First-principles data

BaIrIn2 [R3m], Ge at the In position (site 2 of 2), 1 in 16 by r2SCAN+D3(BJ)-ATM -> substitution energy -0.08 eV
Li2AlBS4 [I-4], Be at the B position, 1 in 8 by SevenNet-l3i5 (machine-learned potential) -> substitution energy -0.96 eV
Ti2GaGe3 [Amm2] by r2SCAN+SOC -> density of states within about 0.4 eV of the Fermi level 0.329 states/eV per atom
V3Cr6Mo3Ge4 [P1] by MACE-MPA-0 (machine-learned potential) -> volume 13.3 Å³/atom
ZrTiGe2O8 [Cmm2], (010) face, 9.8 Å film by DFT-r2SCAN -> electron affinity 5.70 eV
IrPt3Ni3 [R-3] by DFT (LDA) -> density of states within about 0.4 eV of the Fermi level 1.646 states/eV per atom, spin polarisation near the Fermi level -16.02 %, largest spin moment on one atom 0.432 μB
CsUCuSe3 [Cmcm] by DFT-r2SCAN -> density of states within about 0.4 eV of the Fermi level 0.232 states/eV per atom, spin polarisation near the Fermi level 99.97 %, largest spin moment on one atom 2.110 μB
HfTiSSe3, neutral Ti antisite on the Hf site in a sheet, 36-atom cell by DFT-HSE06 -> computed widest gap near the Fermi level 0.684 eV, computed gap between filled and empty levels 0.684 eV
SrLa5In6 [Immm] by BLYP (remark: doubtful: it includes the strain energy of another functional's geometry) -> energy of formation -0.46 eV/atom
GeTe2, (001)-oriented film, about 12 Å thick, with Se for the outermost Te by optB86b-vdW -> computed smallest direct gap 0.419 eV
CaRhN [P4_2/mmc], Mn at the Rh position, 1 in 8 by DFT-PBEsol -> substitution energy -0.04 eV
Au7Zn2Ga2 [Imm2], (010) surface, 6.2 Å film by DFT-r2SCAN -> mean distance to the nearest neighbour 2.631 Å, distance between the film's outermost nuclei 4.598 Å, shortest distance between two atoms 2.599 Å
Mg4Pt2Ga3 [C2/m] by DFT-r2SCAN -> shortest distance between two atoms 2.581 Å
FrAgSnCl6 [P312] by DFT-r2SCAN -> elastic constant C44 5.67 GPa, Poisson's ratio (Hill average) 0.371, longitudinal speed of sound in a polycrystal 2.380 km/s, transverse speed of sound in a polycrystal 1.077 km/s, elastic Debye temperature 110.0 K
Hg2SiTe4 [I-42m] by TM (remark: doubtful) -> hole mass (harmonic mean over directions) 0.207 m_e
Zr3NiO [Cmcm], Ge substituting for Ni, 1 in 6 by r2SCAN+rVV10 -> substitution energy -0.62 eV
wurtzite ZnS, Hf at the Zn position, 1 in 18 by AM05 (remark: doubtful: the moment doesn't fit the electron count, so bands are partly filled on this k-mesh) -> net spin moment of the cell 1.748 μB, largest spin moment on one atom 0.879 μB
Cd4ZnS4Te [R3m], Cu substituting for Cd (site 4 of 4), 1 in 16 by DFT-PBEsol -> computed widest gap near the Fermi level 0.271 eV
FeGeOSe [Pca2_1], 2D slab, 1 layer by DFT-HSE06 (remark: not the ground state) -> ionization energy 5.18 eV
GaB5P6 [P1], Si at the B position (site 3 of 5), 1 in 10 by DFT (LDA) (remark: doubtful: it includes the strain energy of another functional's geometry) -> substitution energy 1.54 eV
CoCu7 [P2_1/m], (010) face, 6.2 Å film by DFT-HSE06 (remark: doubtful: the result may owe much to the strain of another method's geometry) -> net moment 0.26 μB/atom
Sn2TiO4 [P4_2/mbc] by DD-RSH-CAM -> computed widest gap near the Fermi level 2.408 eV, computed gap between filled and empty levels 2.408 eV; vs experimental value: optical gap 1.5 eV (roughly, the onset of the photovoltage, at an unstated temperature, by surface photovoltage spectroscopy, on a powder)
V2RhPt3 [Pmm2], (110) surface, 6.6 Å film by HISS (remark: doubtful: it includes the strain energy of another functional's geometry) -> surface energy 2.33 J/m2
V3Mo [Fm-3m], W at the Mo position, 1 in 8 by PET-OMAD-S (machine-learned potential) -> substitution energy 0.11 eV